Within vdW-DF-cx, the cadmium zinc telluride CdZn₂Te₃ [No. 156] is found to have a V/N of 31.0 Å^3/atom.
2H-MoTe₂ was studied in optB88-vdW, where its V/N equals 26.5 Å^3/atom. Experimentally, it has a volume of 24.96 Å³/atom (diffraction).
Within PET-MAD-S 1.6 (machine-learned potential), Ru₄Ge₃Si [No. 146] (under biaxial strain of -2% in the (112̄0) plane) is found to have a V/N of 13.8 Å^3/atom.
Within SevenNet-l3i5 (machine-learned potential), the Ta-Co-Ir compound TaCoIr [No. 74] is found to have a V/N of 14.3 Å^3/atom.
Within r2SCAN, KBiHf2O6 [P4/mmm] is found to have a V/N of 13.7 Å^3/atom.
Within GFN1-xTB (tight binding), the indium gallium aluminum phosphide InGaAlP₃ [No. 44] is found to have a V/N of 23.1 Å^3/atom.
the lanthanum lutetium oxide LaLuO₃ [No. 156] was studied in PBE, where its V/N equals 14.6 Å^3/atom.
Within PET-OMAD-S+D3(BJ) (machine-learned potential), GaNbS4 [P2/m] is found to have a V/N of 18.2 Å^3/atom.
Within GFN1-xTB (tight binding), the gallium aluminum phosphide GaAl₅P₆ [No. 8] is found to have a V/N of 21.6 Å^3/atom.
Within PET-OMat-S (machine-learned potential), In2GaAl3P6 [Cm] (-2% uniaxial strain along [010]) is found to have a V/N of 22.4 Å^3/atom.
the magnesium lanthanum scandium oxide MgLaScO₄ [No. 107] (under an applied pressure of 8 GPa) was studied in MACE-MPA-0+D3(BJ) (machine-learned potential), where its V/N equals 11.6 Å^3/atom.
Within rigid-ion Morse (force field), TiSiO₄ [No. 65] (under biaxial strain of +0.5% in the (010) plane) is found to have a V/N of 9.4 Å^3/atom.